DFT results

We ran r2SCAN+rVV10 on Rh(111) deposited on La2SiO5(100) (remark: this method failed a lab check: a work of adhesion's change between two substrates) and found that its W_sep is 1.18 J/m², its interfacial work of adhesion (bounded above by 2γ of the metal) is 1.18 J/m² and its angle of contact is 124 degrees. When the interface between Hf and HfSiO4 is calculated with r2SCAN with HSE06 band edges (remark: a learned potential made the glass; doubtful), the p-type Schottky barrier is 4.94 eV. We ran r2SCAN with HSE06 band edges on a K contact on InAs(100) (remark: this method failed a lab check: a barrier's change between two contacts on one III–V crystal; this method failed a lab check: a barrier's change between two nitrides or other such compounds on Si or Ge) and found that its n-type Schottky barrier is -0.647 eV and its p-type Schottky barrier is 0.896 eV. We ran r2SCAN on (Cs,Dy)O_x-inserted amorphous SiO2/HfO2 (inserted cations: 75% Cs, 25% Dy) (remark: a learned potential made the glass) and found that its thickness increase is 3.56 Å and its per-cation energy referenced to the corresponding crystalline oxide is -1.26 eV. When 1T'-MoTe2(001) on top of ZnTe(110) is calculated with r2SCAN+rVV10, the shortest interatomic distance across the interface is 3.84 Å and the interface dipole potential step ΔV is 0.0427 eV. When PbS(110) on top of ZnSnAs2(110), coincidence cell 2 is calculated with r2SCAN+rVV10, the W_sep is 0.998 J/m², the shortest interatomic distance across the interface is 2.43 Å and the interface dipole potential step ΔV is -0.732 eV. When Zn2SiO4 (space group Fd-3m) is calculated with r2SCAN, the average volume per atom is 9.6 Å³ per atom. Experiment gives Zn2SiO4 (R-3) a volume of 12.42 Å³/atom (diffraction). We ran r2SCAN+rVV10 on SnF4(001) on top of YCuS2(100) and found that its W_sep is 0.558 J/m², its shortest interatomic distance across the interface is 2.24 Å and its interface dipole potential step ΔV is 1.54 eV. When a C49-TiSi2 contact on BeTe(001) is calculated with r2SCAN, the energy per unit interface area is 0.531 J/m². When a film of Zr5Te4(100) on SrS(100), coincidence cell 2 is calculated with r2SCAN+rVV10 with HSE06 band edges (remark: this method failed a lab check: a barrier's change between two metals on one substrate), the n-type Schottky barrier is 0.949 eV and the p-type Schottky barrier is 2.47 eV. When CsBr(110) on top of SnSe(100) (Pnma) is calculated with r2SCAN+rVV10, the W_sep is 0.309 J/m², the shortest interatomic distance across the interface is 3.36 Å and the interface dipole potential step ΔV is -0.705 eV. When Ge/Si0.84375Ge0.15625 on Ge(110) is calculated with HSE06 with spin–orbit coupling, the conduction band step from Ge to Si0.84375Ge0.15625 is -0.362 eV, the valence band step from Si0.84375Ge0.15625 to Ge is 0.476 eV, the calculated energy gap of Ge is 0.716 eV and the calculated energy gap of Si0.84375Ge0.15625 is 0.830 eV. When Ir(111) deposited on TiO2-terminated BaTiO3(001) is calculated with r2SCAN+rVV10, the interface distance d_int is 2.11 Å. We ran r2SCAN+rVV10 on Pnma TiSi(001) on C2/m In2Si2O7(110) and found that its shortest interatomic distance across the interface is 1.76 Å and its interface dipole potential step ΔV is -0.475 eV. When a GaP(110)/InPO4(112) junction, coincidence cell 2 is calculated with r2SCAN+rVV10 with HSE06 band edges, the valence band step from InPO4 to GaP is 2.67 eV and the conduction band step from InPO4 to GaP is 0.355 eV. We ran r2SCAN+rVV10 on Ta2N3Cl (space group C2/m) (partner: Cu(001)) and found that its work of adhesion to Cu(001) (r2SCAN+rVV10) is 0.35 J/m², its wetting ratio W_ad/2γ with Cu(001) (r²SCAN+rVV10) is 0.09 and its interfacial energy γ with the copper (001) surface calculated using r2SCAN+rVV10 is 2.00 J/m².